Computed values

CuGaSi2N4 (I-4)
functional: r2SCAN
calculated minimum direct band gap: 2.36 eV

Bi2O3 (Ama2, no. 40), NSP calculation
functional: r2SCAN
calculated minimum direct band gap: 3.52 eV
lab value: Bi2O3 (β, tetragonal, P-421c): band gap = 2.58 eV

CuSbSe2 (P3m1, no. 156)
functional: r²SCAN+rVV10
calculated minimum direct band gap: 0.51 eV

AgGaS2 (P63/mmc)
functional: HSE06
calculated minimum direct band gap: 0.95 eV
lab value: AgGaS2 (chalcopyrite, I-42d): band gap = 2.75 eV

O8W3Zn2 (P2_13, no. 198)
functional: r²SCANh
calculated minimum direct band gap: 2.25 eV
mass per unit volume: 8.90 g/cm³
formation energy with respect to competing phases: 75 meV/atom

wolframite-type MnMoO4
functional: HSE06
calculated minimum direct band gap: 2.36 eV

AsBiFe2O6 (Cmc2_1, no. 36)
functional: r²SCAN+U
calculated minimum direct band gap: 2.58 eV

Fe2Nb4O13 (C2/m, no. 12)
functional: r2SCAN
calculated minimum direct band gap: 1.89 eV

Cu4MoO5 (Cm, no. 8), NSP calculation
functional: r2SCAN
calculated minimum direct band gap: 0.54 eV

Al2Cs3H9 (P6_3/mmc, no. 194)
functional: r²SCANh
calculated minimum direct band gap: 4.55 eV
mass per unit volume: 3.05 g/cm³
formation energy with respect to competing phases: -21 meV/atom

Au3Bi2Cs3 (R-3m, no. 166)
functional: HSEsol
calculated minimum direct band gap: 1.69 eV
calculated E_g (with SOC): 1.29 eV
mass per unit volume: 7.91 g/cm³
formation energy with respect to competing phases: -19 meV/atom

perovskite CrDyO3
functional: r²SCAN+U
remark: 4f levels left out
calculated minimum direct band gap: 3.06 eV
lab value: optical gap = 3.28 eV (from a Tauc plot for a direct gap, at an unstated temperature, by diffuse reflectance, on a powder)